DFT results

AcZnAsO (P4/nmm, no. 129), (101) facet, 11.3 Å thick layer by DFT-HSE06 -> IP 2.9 eV
orthorhombic lanthanum orthotantalate, (110) facet, 7.6 Å thick layer by DFT-PBEsol -> IP 5.8 eV
TiRhSi (Pnma, no. 62) by DFT-r2SCAN -> volume per atom 14 Å^3/atom
V2AlC MAX phase (P63/mmc), Hf substituting for V, 1 in 16 by DFT-PBEsol -> ΔE$_{sub}$ 0.3 eV
ZrTi$_{2}$In$_{5}$ (I4/mmm, no. 139), neutral Ti vacancy, cell size N$_{atoms}$ = 32 by DFT-PBEsol -> density of electronic states g(E) within roughly 0.4 eV on either side of the Fermi level 0.581 states/eV per atom
LaPt$_{2}$Ge (Cmcm, no. 63) by PET-OMat-S (machine-learned potential) -> lowest q = 0 optical phonon frequency ν$_{opt}$ (minus sign if imaginary) 52.77 1/cm
zinc metavanadate (C2, no. 5), Te at the vanadium position, 1/8 substitution by DFT-PBEsol -> calculated max. energy gap near E$_{F}$ 1.558 eV, calculated HOMO-LUMO energy gap ΔE$_{HL}$ 0.085 eV [lab value: undoped ZnV2O6 (C2/m): band gap = 2.09 eV (powder, diffuse reflectance)]
Au5Cu2 (C2/c) by EAM (force field) -> compression modulus 201 GPa